Calculated properties

Compound	Space group	Case	experiment	Theory	Calculated energy band gap [eV]
galena (PbS)	Fm-3m	+4.5% uniaxial strain along [110], other dimensions held	unstrained PbS (Fm-3m): band gap 0.42 eV (300 K)	GW (G0W0 from LDA)	0.83
Al₂BaB₂O₇	R32	under biaxial strain of +3% in the (0001) plane, other dimensions fixed	unstrained Al2BaB2O7 (R32): optical gap 6.19 eV	DFT (PBEsol)	4.51
GaCo₂CuO₄	C2/m	-	-	DFT (PBE)	0.00
SnCoCu₂Te₄	C2	-	-	DFT (PBE)	0.00
PbSiGe₂	R3m	uniaxial [0001] strain of +0.8%	-	LAK	0.00
HfZrNbN3	P3m1	+3.6% biaxial strain in the (10-10) plane, other dimensions held	-	DFT (PBE)	0.00
PbTiO₃ (PTO)	Amm2	-	-	HSEsol	3.31
MgZnO2	Pmn21	+1% biaxial strain in the (001) plane	MgZnO2 (alloy, P63mc): band gap 4.5 eV (film)	HSE06@PBE	3.66
InAlSb2	R3m	-1% uniaxial strain along [0001]	-	RPBE	0.36
IrRu	P6̄m2	(0001) plane strained biaxially by -1%	-	r²SCAN+rVV10	0.00
L12 Pt₃Mn	Pm3̄m	at p = 12 GPa	-	DFT (PBEsol)	0.00
GeSi₂O₆	C222	(001) plane strained biaxially by +1.2%	-	HSE06@PBE	6.51